DFT results

PET-OMat-S (machine-learned potential) gives LaSnSe (space group P4/nmm, #129) a volume per atom of 29 Å³/atom.

HSE06 hybrid DFT gives Pb2MgGeSe3S (space group Pmm2, #25) a volume per atom of 25 Å³/atom.

r2SCAN+D3(BJ) predicts that MgMn2O8 (space group P-3m1, #164) has a volume per atom of 13 Å³/atom.

r2SCAN+rVV10 predicts that Ni6Cu5Al (space group Immm, #71) has a volume per atom of 11 Å³/atom.

r2SCAN+rVV10 gives GeBiGaTe4 (space group C2/m, #12) a volume per atom of 30 Å³/atom.

HSEsol gives Y4In3GaAl8 (space group I4/mmm, #139) a volume per atom of 20 Å³/atom.

r2SCAN+D3(BJ) predicts that Bi5SbTe4S5 (space group Cm, #8) has a volume per atom of 30 Å³/atom.

r2SCAN+rVV10 gives Ti3Cu (space group P4/mmm, #123) a volume per atom of 16 Å³/atom. Experimentally, it has a volume of 15.53 Å³/atom (diffraction).

PET-OMat-S (machine-learned potential) gives Sc6AsSe5 (space group C2/m, #12) a volume per atom of 21 Å³/atom.

r2SCAN meta-GGA gives Pd5PtB4 (space group C2, #5) a volume per atom of 12 Å³/atom.

DFT (PBEsol) gives Ruddlesden–Popper Sr3V2O7 (space group I4/mmm) a volume per atom of 12 Å³/atom.

r2SCAN meta-GGA gives WGaSe4 (space group C2/m) a volume per atom of 22 Å³/atom.